crystal & space group & case & theory & volume [Å³/atom] & experiment \\
\hline
LiNa2AgI4 & No. 121 & - & PBEsol & 37.7 & - \\
HfPtNiIn & No. 216 & - & r²SCAN & 16.6 & - \\
Pb2HfTiSe6 & No. 2 & - & HSE06 & 28.2 & - \\
ZrMoC2 & No. 160 & - & HSE12s & 11.4 & - \\
TiVMoCo & F-43m & - & SG4 & 13.3 & - \\
La2AsTe & No. 166 & +0.5% biaxial strain in the (11-20) plane & PBEsol & 30.7 & - \\
hexagonal WSi2 & P6222 & +1.6% uniaxial strain along [11-20] & PET-MAD-S 1.6 (machine-learned potential) & 13.4 & unstrained WSi2 (I4/mmm): volume = 13.48 Å³/atom (diffraction) \\
Ga3B4P7 & I-4m2 & - & LDA & 14.6 & - \\